Simulation summary

CoCu (Pm-3m) (pressurized to 10 GPa) was studied in PET-OMat-S (machine-learned potential), where its volume equals 11 Å³/atom.

Within PBEsol, CaScCu<sub>2</sub>Ge<sub>2</sub> (P-3m1) is found to have a volume of 18 Å³/atom.

Within PBEsol, W<sub>2</sub>Ru<sub>5</sub>Ir (Amm2) is found to have a volume of 14 Å³/atom.

TiAl3-type Pd3In (I4/mmm) was studied in rev-vdW-DF2, where its volume equals 16 Å³/atom.

MgNi<sub>2</sub>Ga (Fm-3m) was studied in WC, where its volume equals 13 Å³/atom.

Within PBEsol, SrWPO<sub>2</sub> (P4/mmm) (pressurized to 4 GPa) is found to have a volume of 15 Å³/atom.

Zr<sub>4</sub>PtIn<sub>2</sub>Ga (P4mm) was studied in PET-MAD-S 1.6 (machine-learned potential), where its volume equals 20 Å³/atom.

GeH<sub>3</sub>Cl (Cmc2<sub>1</sub>) was studied in rVV10, where its volume equals 15 Å³/atom.

BaLaAl<sub>2</sub>O<sub>6</sub> (P4/mmm) was studied in r2SCAN, where its volume equals 11 Å³/atom.

Within SevenNet-0 (machine-learned potential), Ta<sub>5</sub>Ru (Cmmm) is found to have a volume of 17 Å³/atom.

Within PBEsol, GaAl<sub>3</sub>P<sub>2</sub>As<sub>2</sub> (Amm2) ((010)-plane biaxial strain: -0.8%) is found to have a volume of 21 Å³/atom.

SrNbPO<sub>2</sub> (P4/mmm) was studied in PBEsol, where its volume equals 16 Å³/atom.

Within HSE06+D3(BJ), C<sub>2</sub>H<sub>3</sub>AuClN (P2<sub>1</sub>/m) is found to have a volume of 14 Å³/atom.

Within MACE-MPA-0 (machine-learned potential), Pd7Cu2 (C2/m) is found to have a volume of 15 Å³/atom.

Within r2SCAN, LaInMgTeSe2 (Pm) is found to have a volume of 34 Å³/atom.

Within MACE-MPA-0 (machine-learned potential), Mn<sub>2</sub>AlB<sub>2</sub> MAB phase is found to have a volume of 9 Å³/atom. In experiments on it, the volume is 9.35 Å³/atom (diffraction).